1. AlB2-type VB2 in P6/mmm, -0.75% uniaxial strain along [11-20]: PET-OMAD-S (machine-learned potential) (remark: without LO-TO splitting) highest-frequency Γ mode without LO–TO splitting 947 cm⁻¹
2. δ-HAlO₂ in Pmn2₁: PET-OMAD-S (machine-learned potential) (remark: without LO-TO splitting) highest-frequency Γ mode without LO–TO splitting 2052 cm⁻¹; vs measured: HAlO2 (boehmite, orthorhombic, Cmc21): highest zone-centre phonon 3290 cm⁻¹ (powder, 300 K, FTIR)
3. rock salt LiCl, (001) plane strained biaxially by +2.4%: PBEsol (remark: without LO-TO splitting) highest-frequency Γ mode without LO–TO splitting 249 cm⁻¹; vs measured: LiCl (Fm-3m): highest zone-centre phonon 201 cm⁻¹ (film, far-infrared transmission)
4. L12 ScAl3 in Pm-3m, at 5 GPa: PBEsol (remark: without LO-TO splitting) highest-frequency Γ mode without LO–TO splitting 364 cm⁻¹